Ge3Sn4C3 [No. 160], at 5 GPa by PBEsol => volume 18 Å^3/atom
χ-WCo3, under biaxial strain of -2.4% in the (0001) plane by HSE06 (remark: doubtful) => volume 11 Å^3/atom [lab value: unstrained WCo3 (P63/mmc): volume = 11.69 Å³/atom (diffraction)]
Ba2YNbO6 [No. 225] by AM05 => volume 15 Å^3/atom [lab value: volume = 14.99 Å³/atom (diffraction)]
Tl2MnSnTe4 [I-42m], +2% biaxial strain in the (001) plane by PBEsol => volume 31 Å^3/atom [lab value: unstrained Tl2MnSnTe4 (I-42m): volume = 31.72 Å³/atom (175 K, diffraction)]
Cs2NpI6 [No. 225] by LDA+U => volume 42 Å^3/atom
WNi3 [No. 194] by r2SCAN => volume 12 Å^3/atom
In3VO7 [No. 160] by HSE06 => volume 15 Å^3/atom
PtN2 [No. 205], under biaxial strain of -1% in the (111) plane by HSE06 => volume 9 Å^3/atom